Within PBE+D3(BJ), beta-indium monoselenide (pressurized to 1 GPa) (remark: without LO-TO splitting) is found to have a highest zone-center phonon of 230 cm⁻¹. Experimentally, InSe (P63/mmc) at ambient pressure has a highest zone-centre phonon of 227 cm⁻¹ (micro-Raman at room temperature). AlGaMo$_{4}$C$_{2}$ [P-6m2] was studied in MACE-MPA-0 (machine-learned potential) (remark: without LO-TO splitting), where its highest zone-center phonon equals 415 cm⁻¹. ReW [Cmmm] (+2% equibiaxial strain in (100)) was studied in r²SCAN (remark: doubtful: differences from other cells or methods may come from unequal k-meshes, smearings or other settings; without LO-TO splitting), where its highest zone-center phonon equals 181 cm⁻¹. Within r²SCAN, copper silver selenide [Cmcm] (+5.4% shear, axes [001] and [100]) (remark: without LO-TO splitting) is found to have a highest zone-center phonon of 218 cm⁻¹. ZnCdS$_{2}$ [P3m1] (+3% equibiaxial strain in (0001)) was studied in GGA-PBE (remark: without LO-TO splitting), where its highest zone-center phonon equals 312 cm⁻¹. rock-salt TiN [Fm-3m] (+2.25% biaxial strain in the (001) plane) was studied in MEAM (force field) (remark: without LO-TO splitting), where its highest zone-center phonon equals 520 cm⁻¹. MoWSe$_{4}$ [Pmma] (+1% equibiaxial strain in (100)) was studied in PBE+D3(BJ) (remark: without LO-TO splitting), where its highest zone-center phonon equals 335 cm⁻¹. Within MACE-MPA-0+D3(BJ) (machine-learned potential), CuScBr4 [C2/m] (remark: without LO-TO splitting) is found to have a highest zone-center phonon of 265 cm⁻¹.